[GGA-PBEsol] α-Ta2C (P-3m1), (10-10) surface, 8.0 Å film: work function = 3.78 eV
[GGA-PBEsol] (100)-oriented Ag1 Cu2 Ni1 surface (I4̄m2, no. 119), film 3.7 angstroms in thickness: work function = 4.73 eV
[GGA-PBE] cubic TiS2 (Fd-3m), (001) surface, 7.4 Å film: work function = 5.72 eV
[GGA-PBEsol] (112̄0)-oriented Ir1 Ru1 surface (P6̄m2, no. 187), film 5.5 angstroms in thickness: work function = 4.87 eV
[RPBE] (112̄0)-oriented Ga1 In1 Li3 surface (R3m, no. 160), film 9.2 angstroms in thickness: work function = 3.42 eV
[GGA-PBEsol] (001)-oriented B33 HfNi surface, film 10.0 angstroms in thickness: work function = 4.12 eV
[GGA-PBE] (101)-oriented theta-Al₂Cu surface, film 3.7 angstroms in thickness: work function = 4.45 eV
[LDA] FeOCl-type TiNI, two-dimensional structure, 1 ML: work function = 5.50 eV
[r²SCAN+D3(BJ)-ATM] In5 Mg1, (101̄0) surface slab, ~10 Å thick ({11-20} of the parent hexagonal lattice): work function = 4.12 eV
[r²SCAN] TaAsCl (R3m), sheet, 1 layer (remark: doubtful): work function = 5.15 eV
[GGA-PBE] NiFe (R-3m), (10-10) surface, 5.7 Å film: work function = 4.58 eV
[GGA-PBE] (100)-oriented Nb1 Si2 Ti1 surface (Immm, no. 71), film 3.6 angstroms in thickness: work function = 3.61 eV
[GGA-PBE] (100)-oriented As2 Cu1 surface (Pnnm, no. 58), film 9.5 angstroms in thickness: work function = 4.18 eV
[WC] (110)-oriented Ba1 Ge5 surface (Imma, no. 74), film 4.2 angstroms in thickness: work function = 4.02 eV
[r²SCAN+SOC] (112̄0)-oriented AlB2-type MoB₂ surface, film 10.6 angstroms in thickness: work function = 5.30 eV
[GGA-PBE] Co2 Cu1 Ni2, (001) surface slab, ca. 12 Å thick, in the ordered crystal's own setting, outermost Co sites occupied by Pt: work function = 5.38 eV
[rev-vdW-DF2] α-TiO (C2/m), (100) surface, 9.7 Å film: work function = 2.88 eV [experimental value: TiO (phase not stated): work function = 4.7 eV (photoemission spectroscopy)]
[GGA-PBE] (010)-oriented Ba1 P1 Se3 surface (P2₁/c, no. 14), film 4.1 angstroms in thickness: work function = 4.32 eV
[PBE+D3(BJ)] 3R-NbSe2 (R3m), sheet, 2 layers: work function = 5.53 eV [experimental value: NbSe2 (P63/mmc): work function = 5.9 eV]
[GGA-PBEsol] (100)-oriented Al4 Cu1 Rh1 surface (I422, no. 97), film 9.0 angstroms in thickness: work function = 4.40 eV
[GGA-PBE] La3 Sc1, (0001) surface slab, ca. 8 Å thick: work function = 2.45 eV
[r²SCAN+rVV10] (110)-oriented Mo1 N1 Ti1 surface (I4₁md, no. 109), film 7.4 angstroms in thickness: work function = 3.57 eV
[LDA] Pd2 Se2 Te4 Ti1 (P3m1, no. 156), two-dimensional structure, 2 layers thick (remark: doubtful): work function = 5.59 eV
[optB86b-vdW] Se3 Zr1 (P2₁/m, no. 11), two-dimensional structure, 2 layers thick: work function = 5.28 eV